Q: What does DFT (PBEsol) give for MnFe3B4 (space group #6) (+2% biaxial strain in the (001) plane)?
A: The magnetic moment is 0.7 Bohr magnetons per atom.

Q: What does DFT (PBEsol) give for Ru4RhCo3 (space group #25) (+2% biaxial strain in the (001) plane, other dimensions held) (remark: doubtful)?
A: The magnetic moment is 0.4 Bohr magnetons per atom.

Task: estimate the DFT-LDA result for B2 VFe (on the lattice of VRu).
Answer: magnetic moment 0.4 Bohr magnetons per atom
In experiments on unstrained VFe (Pm-3m), the saturation moment per atom is 0.41 μB (saturation magnetisation).

Q: What does r2SCAN meta-GGA give for Li2NbOsO6 (space group #146) (-0.8% biaxial strain in the (0001) plane)?
A: The magnetic moment is 0.3 Bohr magnetons per atom.

Q: What does DFT (PBEsol) give for VMnP (space group #129) (+3% biaxial strain in the (110) plane) (remark: doubtful)?
A: The magnetic moment is 0.4 Bohr magnetons per atom.

Task: estimate the DFT (PBEsol) result for LiNbO3-type MnSnO3 (at 2.5 GPa).
Answer: magnetic moment 1.0 Bohr magnetons per atom

Q: What does DFT (PBE) give for MnFePt6 (space group #123) (on the lattice of MnFeNi6)?
A: The magnetic moment is 0.9 Bohr magnetons per atom.

Q: What does DFT (PBE) give for Zr4Co7Ge6 (space group Im-3m)?
A: The magnetic moment is 0.0 Bohr magnetons per atom.

Q: What does r2SCAN meta-GGA give for L12 PtNi3 (space group Pm-3m)?
A: The magnetic moment is 0.7 Bohr magnetons per atom.
Experiment gives it a saturation moment per atom of 0.38 μB (Cu3Au type (L1_2), ordered, annealed, ordered; extrapolated to 0 K).

Q: What does r2SCAN meta-GGA give for W3Co3Ge2Si (space group P-62m)?
A: The magnetic moment is 0.5 Bohr magnetons per atom.

Task: estimate the LAK result for CaRhO3 (space group #63).
Answer: magnetic moment 0.2 Bohr magnetons per atom

Q: What does DFT (PBE) give for fcc Ni (+1.6% biaxial strain in the (111) plane)?
A: The magnetic moment is 0.6 Bohr magnetons per atom.
When unstrained Ni (Fm-3m) is measured, the saturation moment per atom is 0.616 μB (extrapolated to 0 K).

Q: What does DFT (PBE) give for MnAg3 (space group Cmmm) (remark: not the ground state)?
A: The magnetic moment is 1.0 Bohr magnetons per atom.

Task: estimate the revPBE result for YBaCuFeO5 (space group #99) (+3% uniaxial strain along [001], other dimensions held).
Answer: magnetic moment 0.5 Bohr magnetons per atom

Task: estimate the DFT (PBEsol) result for GeVCSn (space group P3m1) (remark: not the ground state).
Answer: magnetic moment 0.3 Bohr magnetons per atom

Q: What does r2SCAN meta-GGA give for Li8VO5F (space group #173)?
A: The magnetic moment is 0.1 Bohr magnetons per atom.

Task: estimate the r2SCAN meta-GGA result for Rb2Mn2Sb2O7 (space group #44).
Answer: magnetic moment 0.6 Bohr magnetons per atom

Task: estimate the SCAN result for Sr2MgReO6 (space group #225) (remark: doubtful: the smearing may have much effect on the result).
Answer: magnetic moment 0.0 Bohr magnetons per atom

Q: What does DFT-LDA give for CoPt2Ni (space group #47)?
A: The magnetic moment is 0.8 Bohr magnetons per atom.

Q: What does optB86b-vdW give for CoFe2O4 (space group Fd-3m) (at 5 GPa)?
A: The magnetic moment is 0.7 Bohr magnetons per atom.
Experiment gives CoFe2O4 (spinel, Fd-3m) at ambient pressure a saturation moment per atom of 0.529 μB.

Q: What does DFT (PBE) give for YFeNi4Se8 (space group F-43m) (at 1.5 GPa)?
A: The magnetic moment is 0.0 Bohr magnetons per atom.

Q: What does r2SCAN meta-GGA give for PbTiN2 (space group #187)?
A: The magnetic moment is 0.3 Bohr magnetons per atom.

Q: What does DFT (PBEsol) give for Hf6VSiC4 (space group #187) (on the lattice of Ti6VSiC4)?
A: The magnetic moment is 0.1 Bohr magnetons per atom.

Q: What does DFT-LDA give for MgMnO2 (space group #12)?
A: The magnetic moment is 0.0 Bohr magnetons per atom.

Task: estimate the DFT (PBEsol) result for Co2NiAl (space group I4/mmm) (+1.5% shear strain between [100] and [001]).
Answer: magnetic moment 0.7 Bohr magnetons per atom

Task: estimate the PBE+U result for α-Mn2O3 (space group #206) (+1.5% uniaxial strain along [001], other dimensions held).
Answer: magnetic moment 1.6 Bohr magnetons per atom

Q: What does WC give for NbCo2Pt (space group #123) (on the lattice of NbCo2Ni)?
A: The magnetic moment is 0.1 Bohr magnetons per atom.

Q: What does PBE+U give for Cd3Cr2O7 (space group #63)?
A: The magnetic moment is 0.0 Bohr magnetons per atom.

Q: What does r2SCAN meta-GGA give for Na2LiNi3O6 (space group #2) (-1.5% biaxial strain in the (010) plane)?
A: The magnetic moment is 0.2 Bohr magnetons per atom.

Q: What does PBE+U give for CuNiAs2O7 (space group P21)?
A: The magnetic moment is 0.1 Bohr magnetons per atom.

Task: estimate the DFT (PBEsol) result for Ti4Cr2CN (space group #164).
Answer: magnetic moment 0.5 Bohr magnetons per atom

Q: What does DFT (PBE) give for Hf5FeBi3 (space group P63/mcm)?
A: The magnetic moment is 0.0 Bohr magnetons per atom.